Crystal	Symmetry	System	measured	Functional	Remark	Result
PtNiF2	R-3m, No. 166	(11-20) surface plane, 7.0 Å film	-	HSE06	-	highest spin moment of any atom 1.779 Bohr magnetons
ordered Ga0.75Al0.25N	Fmm2, No. 42	-	Ga0.75Al0.25N (alloy, P63mc): band gap = 3.95 eV (film, 106 nm, 300 K, spectroscopic ellipsometry)	HSE06	-	calculated widest DOS gap near the Fermi level E_F 3.605 eV; calculated E_LUMO − E_HOMO 3.605 eV
In3GaP2Sb2	P1	Si substituting for Ga, 1 in 4	-	HSE06	doubtful: it includes the strain energy of another functional's geometry	ΔE_sub 1.46 eV
Co6Ga5Al	Cmmm	(010) surface, 18.1 Å film	-	HSE06	-	DOS near E_F (about ±0.2 eV) 0.243 states/eV per atom
TaCo2P2	P-3m1, No. 164	Cl replacing P (Cl_P), 1 in 12	-	PBEsol+DMFT	-	largest lasting magnetic moment of any d shell in the paramagnetic regime 0.167 Bohr magnetons; largest instantaneous d-electron local moment 1.364 Bohr magnetons
LaPt3Cu2	P6/mmm, No. 191	neutral native Pt interstitial (Pt_i), 36-atom cell, from the pure elements	-	SevenNet-l3i5 (machine-learned potential)	-	ΔE_f 0.96 eV
RhZnBi4	P4/mmm, No. 123	-	-	PET-OMat-S (machine-learned potential)	-	single-crystal elastic constant C44 0.98 GPa; Hill-averaged Poisson ratio 0.442
Cu4Ga3AlO8	P2/m	Pb substituting for Cu (site 1 of 2), 1 in 8	-	PBEsol	doubtful	calculated widest DOS gap near the Fermi level E_F 0.283 eV
ordered GaP0.2As0.8	I-4m2, No. 119	-	-	SevenNet-l3i5 (machine-learned potential)	-	compression modulus 64 GPa
Fe2PtPdNi2	P4/mmm, No. 123	(101) surface plane, 10.2 Å film	-	r²SCAN+rVV10	doubtful: it includes the strain energy of another functional's geometry	surface formation energy 2.36 J m⁻²
Ca2Ag	Pnma, No. 62	(110) surface plane, 3.5 Å film	-	HSE06	-	calculated band-gap energy 0.00 eV
Y4CN	Imma, No. 74	(110) surface plane, 7.5 Å film	-	PBEsol	-	work function Φ 2.70 eV
RbLi2SbBr6	R-3, No. 148	(10-10) surface plane, 7.9 Å film	-	r2SCAN	-	IP 6.49 eV
Mg2ScSn3	Cmmm	-	-	LDA	-	formation enthalpy -0.37 eV/atom
Hf5SnSb2	C2/c, No. 15	Al replacing Sn (Al_Sn), 1 in 4	-	HSE06	-	ΔE_sub -0.70 eV
ordered Sn0.375Ge0.625	P-4m2, No. 115	neutral Ge vacancy (V_Ge) (next to 4 Ge), 32-atom cell	-	HSE06	-	DOS near E_F (about ±0.4 eV) 0.206 states/eV per atom
LaSc3Al8	P3m1	-	-	PBEsol	-	DOS near E_F (about ±0.4 eV) 0.588 states/eV per atom
Mn2SnF6	P-31m, No. 162	neutral Mn vacancy (V_Mn), 27-atom cell, from the pure elements	-	HSE06	doubtful	ΔE_f 2.75 eV
ordered Ti2Mo0.5W0.5SeTe5	Cm, No. 8	-	-	r²SCAN+rVV10	-	calculated band-gap energy 0.00 eV
MgY2GeO6	R-3, No. 148	(11-20) surface plane, 5.4 Å film	-	r2SCAN	-	IP 6.47 eV
Ca5Zn4Ge	P4/mmm, No. 123	(110) surface plane, 5.1 Å film	-	HSEsol	-	DOS near E_F (about ±0.2 eV) 0.446 states/eV per atom
Ta5Sb4	I4/m, No. 87	(001) surface plane, 7.0 Å film	-	PBEsol	-	work function Φ 4.50 eV
Cu3Au-type Pt3Sn	-	Cu replacing Sn (Cu_Sn), 25% Cu	-	r²SCAN+SOC	-	DOS near E_F (about ±0.4 eV) 0.621 states/eV per atom
LiBaBi	P4/nmm, No. 129	-	-	HSE06	-	calculated widest DOS gap near the Fermi level E_F 0.663 eV; calculated E_LUMO − E_HOMO 0.663 eV